TiOBr (Pmmn) by HSEsol (remark: in its own antiferromagnetic order) → net magnetic moment μ 0.00 μB per atom
monoclinic CePO$_{4}$ by DFT (PBE) → net magnetic moment μ 0.17 μB per atom
cubic Laves phase NbCo$_{2}$ by HSE06+D3 → net magnetic moment μ 1.53 μB per atom
As2 Ba1 Mn2 (I4/mmm) by HSE06+D3 (remark: in its own antiferromagnetic order) → net magnetic moment μ 0.00 μB per atom
fluorite-type LaH$_{2}$ by revPBE+D3 → net magnetic moment μ 0.00 μB per atom
alpha-Fe$_{2}$O$_{3}$ by r2SCANh (remark: in its own antiferromagnetic order) → net magnetic moment μ 0.00 μB per atom; vs lab value: saturation moment per atom 0.002 μB (α (hematite), in a saturating field, along perpendicular to [111], weak ferromagnetic moment of canted antiferromagnet)
orthorhombic LuFeO$_{3}$ (Pnma) by DFT (r2SCAN) (remark: in its own antiferromagnetic order) → net magnetic moment μ 0.00 μB per atom; vs lab value: saturation moment per atom 0.0108 μB (orthoferrite, in a saturating field, weak ferromagnetic moment of canted antiferromagnet)
half-Heusler MnPtSn (F$\bar{4}$3m) by r2SCAN+rVV10 → net magnetic moment μ 1.31 μB per atom; vs lab value: saturation moment per atom 1.17 μB (C1b)
B4 Mn3 (Immm) by PBE0 → net magnetic moment μ 0.01 μB per atom
rutile FeF$_{2}$ by r2SCAN-L (remark: in its own antiferromagnetic order) → net magnetic moment μ 0.00 μB per atom; vs lab value: FeF2 (amorphous): saturation moment per atom 1.3 μB (film, approximate; saturated at high field, below 21 K, magnetization)
Hf1 Rh1 (Pm$\bar{3}$m) by rVV10 → net magnetic moment μ 0.00 μB per atom
brownmillerite Ca$_{2}$Fe$_{2}$O$_{5}$ by BEEF-vdW (remark: in its own antiferromagnetic order) → net magnetic moment μ 0.00 μB per atom
B2 C1 Lu1 Ni2 (I4/mmm) by vdW-DF-cx → net magnetic moment μ 0.00 μB per atom
alpha-Ce$_{3}$Al by BLYP → net magnetic moment μ 0.63 μB per atom
Ba1 F4 Mn1 (Cmc2$_{1}$) by HSE06+D3 (remark: in its own antiferromagnetic order) → net magnetic moment μ 0.00 μB per atom
Br8 Nb3 (R$\bar{3}$m) by r2SCAN+rVV10 (remark: in its own antiferromagnetic order) → net magnetic moment μ 0.00 μB per atom
Gd5 Si3 (P6$_{3}$/mcm) by r2SCAN0 → net magnetic moment μ 4.75 μB per atom
Eu1 Ge1 K2 Se5 (P2$_{1}$/c) by PBE0 → net magnetic moment μ 0.78 μB per atom
Ca3 Cr2 O12 Si3 (Ia$\bar{3}$d) by revTPSS (remark: in its own antiferromagnetic order) → net magnetic moment μ 0.00 μB per atom
post-perovskite CaIrO$_{3}$ by r2SCAN+rVV10 (remark: in its own antiferromagnetic order) → net magnetic moment μ 0.00 μB per atom; vs lab value: saturation moment per atom 0.008 μB (polycrystal, 5 K, SQUID magnetometry)
NbFeSb (F-43m) by revPBE → net magnetic moment μ 0.00 μB per atom
Heusler Rh2MnSn (Fm-3m) by revPBE+D3 (remark: in its own antiferromagnetic order) → net magnetic moment μ 0.00 μB per atom; vs lab value: saturation moment per atom 0.775 μB (Heusler, 5 K)
NiSO4 (Cmcm) by MS2 (remark: in its own antiferromagnetic order) → net magnetic moment μ 0.00 μB per atom
pyrite FeS$_{2}$ (Pa$\bar{3}$) by rVV10 → net magnetic moment μ 0.00 μB per atom
Co3 Nb1 (P6$_{3}$mc) by DFT (r2SCAN) → net magnetic moment μ 1.24 μB per atom; vs lab value: Co3 Nb1 (C15, Fd-3m): saturation moment per atom 0.128 μB
cubic Laves phase HfCo$_{2}$ by LAK → net magnetic moment μ 0.74 μB per atom
monoclinic CuF2 (P21/c) by rev-vdW-DF2 (remark: in its own antiferromagnetic order) → net magnetic moment μ 0.00 μB per atom
Co1 Ge3 La1 (I4mm) by hybrid DFT (HSE06) → net magnetic moment μ 0.00 μB per atom
La1 Os4 Sb12 (Im$\bar{3}$) by rVV10 → net magnetic moment μ 0.00 μB per atom
L12 LuPt3 (Pm-3m) by HSE06+D3 → net magnetic moment μ 0.07 μB per atom
lawrencite (FeCl$_{2}$) (R$\bar{3}$m) by DFT (PBEsol) (remark: in its own antiferromagnetic order) → net magnetic moment μ 0.00 μB per atom; vs lab value: saturation moment per atom 1.467 μB (single crystal, in a saturating field, 4.2 K, saturation magnetisation above the metamagnetic transition)
Cd1 Cu1 O6 Se2 (P2$_{1}$/c) by r2SCAN+rVV10 (remark: in its own antiferromagnetic order) → net magnetic moment μ 0.00 μB per atom